Crystal & Space group & Case & Functional & Calculated energy band gap [eV] & expt. \\
\hline
orthorhombic Ag2HgGeSe2Te2 & Fmm2, no. 42 & uniaxially strained by +3% along [100], zero transverse strain & SG4 & 0.00 & - \\
monoclinic Li2PtO3 & C2/m, no. 12 & +1.5% strain applied along the [100] axis & HSE06 & 3.73 & unstrained Li2PtO3 (C2/m): band gap = 2.3 eV (UV-visible reflectance) \\
rhombohedral GaAlB2N4 & R3m, no. 160 & +2% (0001) biaxial strain, out-of-plane dimension fixed & BLYP & 3.15 & - \\
tetragonal CdTe & P42/mnm, no. 136 & - & HSE06 & 1.64 & CdTe (cubic, F-43m): band gap = 1.44 eV (direct) \\
trigonal HfZr2Se6 & P-31m, no. 162 & - & HISS & 1.34 & - \\
monoclinic Pb4Sn2S2Te3Se & C2, no. 5 & - & HSE12 & 0.75 & - \\
orthorhombic Lu2RuP & Amm2, no. 38 & - & HSEsol & 0.00 & - \\
trigonal Hf3ZrAl2 & P-3m1, no. 164 & - & SCAN & 0.00 & - \\
Na2BiIO6 & Fm-3m & - & evGW0@r2SCAN & 3.03 & - \\
rhombohedral CsBrCl2 & R-3m, no. 166 & - & OFR2 & 2.42 & - \\
Th3P4-type Hf3N4 & - & - & LAK & 1.60 & band gap = 1.8 eV (at an unstated temperature, by x-ray absorption and emission) \\
monoclinic Cs2K2Cd4AsP3 & Cm, no. 8 & pressurized to 2 GPa & TASK & 1.42 & - \\
orthorhombic PdAgO2 & Pmmm, no. 47 & (001) in-plane biaxial strain of -2% & PBEsol & 0.00 & - \\
tetragonal Li2CaSiS4 & I-42m, no. 121 & - & PBEsol & 2.48 & - \\
Mo2Ni & I4/mcm & - & vdW-DF & 0.00 & - \\
InAsO4 & I41/a & - & r²SCAN & 2.28 & - \\